Compound & Symmetry & System & observed & Functional & Remark & Result \\
\hline
rhombohedral MgPbSn₂O₆ & R3, #146 & - & - & GGA-PBE & - & E_f -1.7 eV per atom \\
trigonal ScMn₂Sb₂ & P-3m1, #164 & +2.4% (0001) biaxial strain & - & GGA-PBEsol & - & density of states N(E) averaged over approximately EF ± 0.2 eV 0.789 states/eV per atom; highest spin magnetic moment among all atomic sites 3.322 μ_B; energy difference ΔE with respect to the unstrained lattice 8.000 meV atom⁻¹; average in-plane normal stress (+ tensile, − compressive) 2.665 GPa \\
Nb2Re2Se7Te & Pm & +3% biaxial strain in the (001) plane, other dimensions held & - & PBE+D3(BJ) & - & density of states N(E) averaged over approximately EF ± 0.4 eV 0.595 states/eV per atom; energy difference ΔE with respect to the unstrained lattice 21.23 meV atom⁻¹; average in-plane normal stress (+ tensile, − compressive) 5.148 GPa \\
tetragonal H₄Pb₂CuO₄Cl₂ & P4mm, #99 & -2% (001) biaxial strain & - & GGA-PBEsol & doubtful & magnetic moment 0.1 Bohr magnetons per atom \\
monoclinic silica (SiO₂) & C2/c, #15 & -1.5% axial strain in the [010] direction & unstrained SiO2 (P42/mnm): highest zone-centre phonon = 966.2 cm⁻¹ (Raman) & GGA-PBEsol & without LO-TO splitting & maximum zone-center phonon frequency (no LO-TO splitting) 1236 1/cm \\
PrNi9In2 & P4/mbm & - & a = 8.275, c = 4.871 Å (YNi9In2 type) & GGA-PBE & - & a-axis length 8.279 Å; unit-cell parameter c 4.874 Å \\
trigonal SrMn₂As₂ & P-3m1, #164 & spin-unpolarized & - & WC & - & density of states N(E) averaged over approximately EF ± 0.4 eV 1.138 states/eV per atom \\
TiO2 & P3221 & - & TiO2 (P42/mnm): volume = 10.41 Å³/atom (diffraction) & GGA-PBE & - & V/N 20 A^3/atom \\